Calculated properties

| compound | space group | case | theory | remark | result | experimental value |
|---|---|---|---|---|---|---|
| RaTe2O5 | P212121 | - | r2SCAN meta-GGA | - | enthalpy of formation -1.65 eV/atom | - |
| orthorhombic KLuMgCN2F4 | Pnma | - | r2SCAN meta-GGA | - | enthalpy of formation -2.64 eV/atom | - |
| tetragonal Sn3AgBa | I4mm | - | phonons alone in PBEsol, at 300 K | - | electron mean free path λ (300 K) 12.1 nm | - |
| cubic PdRhZrSc | F-43m | - | DFT (PBEsol) | - | ωln 9.3 meV; λL (clean limit) 49 nm; ξ0 (clean limit) 93 nm; relative width of the superconducting gap distribution on the Fermi surface 52 %; λ × mean-squared phonon energy 119 meV² | - |
| trigonal ZrTl2F6 | P-3m1 | gap: HSE06, wavelength: 180, thickness: 500 | r²SCAN+rVV10 with independent particles and HSE06's gap, where absorption reaches 1 per μm | by direct transitions alone, 0.26 eV above the indirect gap | photon energy at which the absorption coefficient reaches 1 μm⁻¹ 6.24 eV | - |
| B4 MgSe | - | - | r²SCAN+rVV10 | - | mean free path above which phonons carry half of the heat at 300 K (Boltzmann transport, r²SCAN) 80.8 nm; Tr(κL)/3 of the isotopically pure material at 300 K (BTE, r2SCAN functional) 25.57 W/mK; 4ph scattering rate Γ_4ph normalised by the total rate for heat-carrying modes at 300 K (BTE with r2SCAN force constants) 19 %; κL along the highest-κ direction at 300 K (r2SCAN, BTE) 26.09 W/mK | - |
| Th4SbTe3 | Pm-3m | - | DFT (PBEsol) | - | theoretical density 9.73 g cm⁻³; electronic density of states at the Fermi level N(EF) 0.85 per eV per atom | - |
| hexagonal TiOF2 | P-6m2 | - | r2SCAN meta-GGA | - | clamped-ion dielectric permittivity ε(∞) 3.00; wavenumber of the softest optical phonon -35 1/cm; highest zone-centre vibrational frequency including the LO shift 981 1/cm; highest principal index of refraction 1.80; largest principal Born effective charge of Ti 6.80 e | - |
| rock-salt YN | Fm-3m | - | r²SCAN, averaged at 300 K | - | mean hole effective mass mh* 0.50 mₑ | - |
| tetragonal Ru2BaB2 | I4/mmm | - | DFT (PBEsol) | - | electron-phonon resistivity at 300 K 104.6 uOhm cm | - |
| tetragonal AgLiBr2 | I-42d | - | r2SCAN meta-GGA | - | r2SCAN electronic dielectric constant 3.29 | - |
| monoclinic CdNO3Br | Cc | - | r²SCAN+rVV10 | - | enthalpy of formation -0.69 eV/atom | - |
| rhombohedral Be | R-3m | - | r²SCAN+rVV10 | - | volume 7.9 Å^3/atom | Be (P63/mmc): volume = 8.11 Å³/atom (diffraction) |
| monoclinic AuTlCl4 | C2/c | gap: HSE06, wavelength: 589, thickness: 500 | r²SCAN+rVV10 with independent particles and HSE06's gap | - | ε∞ (IPA) 4.51 | - |
| RbSeO2F | Ama2 | no spin | r2SCAN meta-GGA | - | theoretical density 3.51 g cm⁻³; cohesive energy per atom 3.62 eV/atom | - |
| ZrCl2 | P63/mmc | temperature: 300 | Boltzmann equation in PET-MAD (on a structure that the potential relaxed and DFT didn't) | - | directionally averaged lattice contribution to the thermal conductivity at 300 K (MLFF + BTE) 21.80 W/mK; MLIP-BTE lattice thermal conductivity κL in the best-conducting direction at 300 K 32.10 W/mK; smallest principal value of the MLIP-based BTE lattice thermal conductivity tensor at 300 K 1.00 W/mK; lattice thermal conductivity anisotropy ratio κ_max/κ_min at 300 K (BTE, machine-learned potential) 31.09; average lattice thermal conductivity without isotope scattering at 300 K from the Boltzmann transport equation with a machine-learned interatomic potential 24.00 W/mK; mean ratio of phonon linewidth to phonon frequency at 300 K from the Boltzmann equation with MLIP force constants 0.6 % | - |